First-principles data

We ran DFT (PBE) on PbSiC2 (R3m) (under -1% of biaxial strain in the (0001) plane (on the ordered crystal's own axes)) and found that its calculated widest DOS gap near the Fermi level E_F is 0.469 eV and its calculated highest occupied to lowest unoccupied eigenvalue gap is 0.469 eV.
When a Bi atom occupying a Sn lattice site in hexagonal SnNaP (#186) (on 1 of 8 sublattice sites) is calculated with r²SCAN+rVV10, the calculated widest DOS gap near the Fermi level E_F is 0.533 eV and the calculated highest occupied to lowest unoccupied eigenvalue gap is 0.000 eV. Experimentally, undoped SnNaP (P63mc) has an optical gap of 0.95 eV (from a Tauc plot for an indirect gap, at an unstated temperature, by diffuse reflectance).
We ran HSE06 hybrid DFT on a neutral Se vacancy in a sheet of PtSe2 (36-atom supercell) and found that its calculated widest DOS gap near the Fermi level E_F is 0.997 eV and its calculated highest occupied to lowest unoccupied eigenvalue gap is 0.997 eV.
We ran DFT (PBEsol) on a neutral P antisite on the In site (site 2 of 3) in monoclinic AlIn3N3P (#6) (32-atom supercell) and found that its calculated widest DOS gap near the Fermi level E_F is 0.293 eV and its calculated highest occupied to lowest unoccupied eigenvalue gap is 0.293 eV.
When orthorhombic SnHfS4 (#74) is calculated with HSE06@PBE, the calculated widest DOS gap near the Fermi level E_F is 1.113 eV and the calculated highest occupied to lowest unoccupied eigenvalue gap is 1.113 eV.
We ran r2SCAN meta-GGA on a Cl atom occupying an O lattice site in tetragonal GeO2 (on 1 of 16 sublattice sites) and found that its calculated widest DOS gap near the Fermi level E_F is 1.441 eV and its calculated highest occupied to lowest unoccupied eigenvalue gap is 0.000 eV. As measured, undoped GeO2 (rutile, P42/mnm) has an optical gap of 5.35 eV (direct-allowed transition).
We ran DFT (PBEsol) on tetragonal WSrO4 (#141) and found that its calculated widest DOS gap near the Fermi level E_F is 4.508 eV and its calculated highest occupied to lowest unoccupied eigenvalue gap is 4.508 eV.
We ran DFT (PBE) on hexagonal Mn3Cd2O8 (#186) and found that its calculated widest DOS gap near the Fermi level E_F is 0.837 eV and its calculated highest occupied to lowest unoccupied eigenvalue gap is 0.837 eV.
We ran WC on a neutral Nb vacancy in monoclinic NbLuO4 (#13) (24-atom supercell) and found that its calculated widest DOS gap near the Fermi level E_F is 2.313 eV and its calculated highest occupied to lowest unoccupied eigenvalue gap is 0.051 eV.
We ran DFT (PBEsol) on rhombohedral SnMg2SiO6 (#146) and found that its calculated widest DOS gap near the Fermi level E_F is 3.516 eV and its calculated highest occupied to lowest unoccupied eigenvalue gap is 3.516 eV.
When Cl substituting for O (next to 1 Zr) in Pb2ZrTiO6 (P4mm) (1 in 18) is calculated with DFT (PBEsol), the calculated widest DOS gap near the Fermi level E_F is 2.478 eV and the calculated highest occupied to lowest unoccupied eigenvalue gap is 0.000 eV.
When a Zn atom occupying an In lattice site in rhombohedral InScN2 (#166) (on 1 of 8 sublattice sites) is calculated with DFT (PBE), the calculated widest DOS gap near the Fermi level E_F is 1.070 eV and the calculated highest occupied to lowest unoccupied eigenvalue gap is 0.000 eV.
We ran HSE06@PBE on rhombohedral Si5P6O25 (#148) and found that its calculated widest DOS gap near the Fermi level E_F is 7.595 eV and its calculated highest occupied to lowest unoccupied eigenvalue gap is 7.595 eV.
We ran DFT (PBEsol) on beta-Si3N4 (#176) and found that its calculated widest DOS gap near the Fermi level E_F is 4.115 eV and its calculated highest occupied to lowest unoccupied eigenvalue gap is 4.115 eV. When Si3N4 (amorphous) is measured, the band gap is 5.0 eV (298 K).
We ran HSE06@PBE on trigonal GaAlN2 (#156) and found that its calculated widest DOS gap near the Fermi level E_F is 4.115 eV and its calculated highest occupied to lowest unoccupied eigenvalue gap is 4.115 eV.
When a neutral Ti antisite on the Mg site (4-fold site) in monoclinic TiHfMg4O8 (#12) (28-atom supercell) is calculated with r2SCAN meta-GGA (remark: doubtful), the calculated widest DOS gap near the Fermi level E_F is 3.110 eV.